formula; symmetry; system; functional; remark; result; experiment
V3Mn4Sb; Im-3m; -; DFT-r2SCAN; -; "ρ 6.84 g/cc; energy above the convex hull of competing phases 70 meV per atom; crystal binding energy relative to isolated atoms 3.84 eV atom⁻¹; N(E_F) 0.31 per eV per atom"; -
monoclinic PbSnTa2O8 (lead tin tantalum oxide); #9; NM calculation; r2SCAN+rVV10; -; formation energy per atom -2.50 eV atom⁻¹; -
monoclinic BaCuN (barium copper nitride); #15; -; DFT-r2SCAN; -; formation energy per atom -0.49 eV atom⁻¹; -
γ-Mo4O11; #62; -; r2SCAN+U; -; V/N 15.4 Å3/atom; volume 15.04 Å³/atom (diffraction)
monoclinic Lu3GaO6 (lutetium gallium oxide); #14; -; DFT-HSE06; -; theoretical smallest direct gap 6.15 eV; -
cubic LiNbCo2H6 (lithium niobium cobalt hydride); #225; NM calculation; DFT-r2SCAN; -; V/N 6.7 Å3/atom; -
trigonal Nd2TeS2; #164; -; DFT-r2SCAN; 4f moments left out; magnetization M 0.00 μB per atom; -
ScPtAs; F-43m; -; DFT-r2SCAN; -; V/N 19.2 Å3/atom; -
orthorhombic Ca2RuO4 (calcium ruthenium oxide); #61; -; DFT-r2SCAN; -; "largest site-resolved magnetic moment 1.10 Bohr magnetons; saturation magnetization 0.00 T; ferromagnetic stabilization energy relative to the lowest competing magnetic order -2 meV per magnetic atom"; ordered moment 1.3 μB (S-Pbca (insulating), for Ru, neutron powder diffraction)
cubic Cs2AgAu intermetallic; #225; -; DFT-r2SCAN; -; theoretical E_g 0.41 eV; -
orthorhombic YUB8 (yttrium uranium boride); #65; -; DFT-PBE; -; V/N 10.0 Å3/atom; -
rhombohedral TlCdO2Cl; #166; -; r2SCAN+rVV10; -; formation energy per atom -1.03 eV atom⁻¹; -
Hf3TiO8; I-42m; -; r2SCANh; -; V/N 10.8 Å3/atom; -
orthorhombic YFeNiGeSi; #44; -; DFT-r2SCAN; -; "rigidity modulus 68 GPa; elastic modulus 173 GPa"; -
tetragonal BaAl2S4 (barium aluminum sulfide); #82; -; DFT-HSE06; -; formation energy per atom -1.61 eV atom⁻¹; -
tetragonal ZrO2 (zirconium oxide); #142; -; DFT-r2SCAN; -; theoretical E_g 3.96 eV; ZrO2 (phase not stated): band gap 5.8 eV (indirect)
Mg2SnS4; I-4; -; DFT-r2SCAN; -; "ρ 2.83 g/cc; energy above the convex hull of competing phases 69 meV per atom; crystal binding energy relative to isolated atoms 3.74 eV atom⁻¹"; Mg2SnS4 (orthorhombic, Pnma): density 3.237 g/cm³ (single crystal, calculated from X-ray cell)
monoclinic CsMn3O6 (cesium manganese oxide); #8; -; DFT-r2SCAN; -; theoretical smallest direct gap 0.65 eV; -
hexagonal Ir9Sn5B4 (iridium tin boride); #189; -; DFT-PBE; -; formation energy per atom -0.24 eV atom⁻¹; -
orthorhombic Nb5Ga13 intermetallic; #65; -; DFT-PBE; -; bulk modulus B 124 GPa; -
CuFeCl4; P-42c; element: Fe; r2SCAN+U+V; -; "average linear-response Hubbard U (r2SCAN) 5.04 eV; mean linear-response V (metal–ligand, r2SCAN) 0.15 eV"; -
monoclinic K3MnSbCO3; #4; -; DFT-r2SCAN; -; formation energy per atom -1.41 eV atom⁻¹; -
NaTl2InF6; Fm-3m; -; r2SCAN+rVV10; -; magnetization M 0.00 μB per atom; -
hexagonal RbSnAs (rubidium tin arsenide); #186; -; r2SCAN+rVV10; -; "ρ 4.68 g/cc; energy above the convex hull of competing phases -26 meV per atom; crystal binding energy relative to isolated atoms 2.94 eV atom⁻¹"; -